Computed values

Q: What does r²SCAN+U fit to orders, Monte Carlo give for Mn3Ti3O8 [No. 14] (transition: Néel)?
A: The Néel point from a spin-model fit to magnetic orders is 71 K.

Task: estimate the r²SCAN+U fit to orders, Monte Carlo result for MnSiF6 [No. 148] (transition: Néel).
Answer: Néel point from a spin-model fit to magnetic orders 1 K

Task: estimate the r²SCAN+U fit to orders, Monte Carlo result for Mn4SiO6 [No. 82] (transition: Néel).
Answer: Néel point from a spin-model fit to magnetic orders 188 K

Q: What does r²SCAN fit to orders, Monte Carlo give for CoGeS3 [No. 132] (transition: Néel)?
A: The Néel point from a spin-model fit to magnetic orders is 159 K.

Q: What does r²SCAN+U fit to orders, Monte Carlo give for Cs2AgFeF6 [No. 225] (transition: Néel)?
A: The Néel point from a spin-model fit to magnetic orders is 4 K.

Q: What does r²SCAN+U fit to orders, Monte Carlo give for Sr3Fe2SiO8 [Pmc21] (transition: Néel)?
A: The Néel point from a spin-model fit to magnetic orders is 516 K.

Q: What does r²SCAN+U fit to orders, Monte Carlo give for Tl2MnPdF6 [No. 123]?
A: The Néel point from a spin-model fit to magnetic orders is 507 K.

In experiments on CsCoO2 (Cmce), the Néel temperature is 423.7 K (by muon-spin relaxation).
Task: estimate the r²SCAN+U fit to orders, Monte Carlo result for CsCoO2 [Pna21] (transition: Néel).
Answer: Néel point from a spin-model fit to magnetic orders 682 K

Q: What does r²SCAN+U fit to orders, Monte Carlo give for AcMoO3 [No. 62] (transition: Néel)?
A: The Néel point from a spin-model fit to magnetic orders is 340 K.

Task: estimate the r²SCAN fit to orders, Monte Carlo result for ZnCr2F6 [No. 14] (transition: Néel).
Answer: Néel point from a spin-model fit to magnetic orders 20 K

Task: estimate the r²SCAN+rVV10 fit to orders, Monte Carlo result for MnPtRh2Se6 [R-3] (transition: Néel).
Answer: Néel point from a spin-model fit to magnetic orders 77 K

Task: estimate the r²SCAN+U fit to orders, Monte Carlo result for Ni4MnO5 [I4/m].
Answer: Néel point from a spin-model fit to magnetic orders 316 K